Q: What does vdW-DF-cx give for the (010) surface of TiIrSi2 (Pmc21) (13.9 Å film)?
A: The D(E) averaged from about 0.2 eV below to about 0.2 eV above E_F is 0.627 states/eV per atom.

Task: estimate the GGA-PBEsol result for the point defect v_Mg⁰ in MgGa3 (P63/mmc) (supercell size: 24 atoms, chemical potential limit: Mg-rich) (remark: doubtful).
Answer: formation enthalpy 0.5 eV

Task: estimate the LDA result for a (11-20)-oriented surface of TlAlSSe (R3m) (7.3 Å slab).
Answer: calculated E_g 0.9 eV

Task: estimate the GGA-PBE result for Ti3Ni4 (R-3).
Answer: unit cell dimension a 11.26 Å and unit cell dimension c 5.052 Å
Experiment gives it a = 11.177, c = 5.058 Å (293 K, diffraction).

Q: What does HSE give for wurtzite CdSe (P63mc)?
A: The calculated widest band gap in the vicinity of the Fermi level is 1.789 eV and the calculated occupied-unoccupied gap is 1.789 eV.
Experiment gives CdSe (P63mc) a band gap of 1.74 eV (300 K).

Task: estimate the PW91 result for BaSi6 (Cmcm).
Answer: formation energy per atom -0.1 eV atom⁻¹

Q: What does r²SCAN+rVV10 give for a (10-10)-oriented surface of hexagonal close-packed Ni (8.5 Å slab) (remark: doubtful: it includes the strain energy of another functional's geometry)?
A: The specific surface energy is 2.5 J m-2.
In experiments on Ni (Fm-3m), the mean surface energy is 2.28 J/m² (crystal-vapor).

Q: What does PBE+D3(BJ) give for Sb substituting for Ta in TaWS4 (P-6m2) (1 in 4)?
A: The unit cell dimension a is 3.267 Å, the unit cell dimension c is 12.05 Å, the mean dopant-site bond length (CN = 6) is 2.597 Å and the change in average atomic volume is 2.666 %.